| Compound | Symmetry | System | Functional | Remark | Result | measured |
|---|---|---|---|---|---|---|
| scheelite lanthanum niobate | - | (001) biaxial strain, ε = -1% | DFT (PBE) | doubtful | CBM effective mass 3.57 m_0 | - |
| HgGeF₆ | P4/mmm | - | PBE+D3 | - | density of states N(E) averaged over approximately EF ± 0.2 eV 0.106 states/eV per atom | - |
| MnRuPtNi₉ | P4mm | - | DFT (PBE) | - | density of states N(E) averaged over approximately EF ± 0.4 eV 1.335 states/eV per atom; spin polarization near the Fermi level -22.63 %; maximum local spin moment 3.153 Bohr magnetons | - |
| ReO3-type tungsten trioxide | - | uniaxial [110] strain of -3%, laterally clamped | DFT (r2SCAN) | without LO-TO splitting | maximum zone-center phonon frequency (no LO-TO splitting) 676 cm⁻¹ | - |
| ZrO₂ (zirconia) | Pca2₁ | +1.6% [001] uniaxial strain | MACE-MPA-0 (machine-learned potential) | - | mean atomic volume 12 Å3/atom | unstrained ZrO2 (Pca21): volume 11.28 Å³/atom (diffraction) |
| AuCuSn₈ | C222 | - | PBE+D3(BJ) | - | wavenumber of the lowest-lying optical phonon at the Brillouin zone centre (negative if imaginary) 31.95 cm⁻¹ | - |
| HfSnO₄ | R3̄m | - | DFT (PBEsol) | - | a 3.518 Å; unit cell dimension c 18.11 Å; density 9.273 g cm⁻³; average nearest-neighbor distance 2.171 Å | - |
| Pb₃Zr₂TiO₉ | Pm | - | optB86b-vdW | - | CBM effective mass 0.34 m_0 | - |